First-principles data

crystal & space group & system & functional & remark & top zone-centre optical mode [cm^-1] & observed \\
\hline
tetragonal RhCu2Ga & P4/mmm, No. 123 & - & LDA & doubtful: differences from other cells or methods may come from unequal k-meshes, smearings or other settings; without LO-TO splitting & 263 & - \\
In2GaAlSb4 & Pm & - & PET-OMat-S (machine-learned potential) & without LO-TO splitting & 289 & - \\
tetragonal ZrGaAl2 & I4/mmm, No. 139 & under 20 GPa & HSE06 & without LO-TO splitting & 372 & - \\
CrB-type SrSi & Cmcm, No. 63 & - & r²SCAN & without LO-TO splitting & 341 & - \\
tetragonal Rb2CdF4 & I4/mmm, No. 139 & - & AM05 & without LO-TO splitting & 397 & - \\
hexagonal V2CSb & P63/mmc, No. 194 & - & HSE06 & without LO-TO splitting & 671 & - \\
tetragonal CsBe4P3 & P4/mmm, No. 123 & - & r²SCAN & without LO-TO splitting & 616 & - \\
hexagonal TaW2ReP4 & P-6m2, No. 187 & - & PET-OMat-S (machine-learned potential) & without LO-TO splitting & 456 & - \\
NaMnCl3 & R-3 & - & SevenNet-l3i5 (machine-learned potential) & without LO-TO splitting & 237 & - \\
tetragonal IrRhPt10 & I4/mmm, No. 139 & (001) in-plane biaxial strain of +3%, no out-of-plane cell relaxation & PBEsol & without LO-TO splitting & 184 & - \\
rhombohedral KNbO3 & R3m & - & HSE12 & without LO-TO splitting & 620 & highest zone-centre phonon = 600 cm⁻¹ (A1(TO) frequency) \\
Ta3V2W & Cmmm & on the lattice of Ta3Nb2W & r²SCAN & without LO-TO splitting & 217 & - \\
orthorhombic ordered Ge0.5Si4.5C & Pmm2, No. 25 & [100] axis strained uniaxially by +1.6% & PBEsol & without LO-TO splitting & 600 & - \\
cubic CdO & Fm-3m, No. 225 & -2.4% [001] uniaxial strain, lateral dimensions fixed & PET-OMat-S (machine-learned potential) & without LO-TO splitting & 297 & unstrained CdO (rocksalt, Fm-3m): highest zone-centre phonon = 262 cm⁻¹ (infrared measurements) \\
tetragonal Ag2TlBSe4 & I-4, No. 82 & - & r²SCAN & without LO-TO splitting & 525 & - \\
trigonal Sn3PtS6Se2 & P3m1, No. 156 & - & r2SCAN+D3(BJ) & without LO-TO splitting & 360 & - \\
B4 ZnO & - & +3% shear deformation between [1-100] and [11-20] & r²SCAN & without LO-TO splitting & 544 & ZnO (P63mc): highest zone-centre phonon = 552 cm⁻¹ (the silent B1 mode, at 10 K, by inelastic neutron scattering, on a single crystal) \\
rutile NbO2 & - & at the lattice parameters of MoO2 & r²SCAN & without LO-TO splitting & 659 & - \\
tetragonal RuO4 & I-42m, No. 121 & under 6 GPa & HSE06+D3 & without LO-TO splitting & 1018 & - \\
CuAgZnSiSe4 & I-4 & - & PET-MAD-S 1.6+D3(BJ) (machine-learned potential) & without LO-TO splitting & 399 & - \\
In3GaBi4 & P-43m & - & PBEsol & without LO-TO splitting & 165 & - \\
hexagonal LaPtCu4 & P-6m2, No. 187 & - & PET-OMAD-S (machine-learned potential) & without LO-TO splitting & 231 & - \\
tetragonal Hg3SeTe2 & P-4m2, No. 115 & - & r²SCAN & without LO-TO splitting & 151 & - \\
tetragonal PdNi2Ga & P4/mmm, No. 123 & (110) plane strained biaxially by +0.8% & r²SCAN & without LO-TO splitting & 258 & - \\
Zr2Ru & P-3m1 & - & PBEsol & without LO-TO splitting & 214 & - \\
NaAgHgSiTe4 & I-4 & - & PBEsol & without LO-TO splitting & 344 & - \\
tetragonal CaPt3B & P4mm, No. 99 & - & PBEsol & without LO-TO splitting & 618 & - \\
cubic Mg6ZrO8 & Fm-3m, No. 225 & - & PBEsol & without LO-TO splitting & 669 & - \\
Cs2AgBiCl6 double perovskite & - & - & HSE06 & without LO-TO splitting & 272 & highest zone-centre phonon = 282 cm⁻¹ (powder, Raman) \\
hexagonal La2AgNiSb2 & P-6m2, No. 187 & - & PET-OMat-S (machine-learned potential) & without LO-TO splitting & 201 & - \\
orthorhombic Al3PSb2 & Pmm2, No. 25 & - & PBEsol & without LO-TO splitting & 402 & - \\
tetragonal Sr3Ga2S6 & I4/mmm, No. 139 & - & SevenNet-0 (machine-learned potential) & without LO-TO splitting & 388 & - \\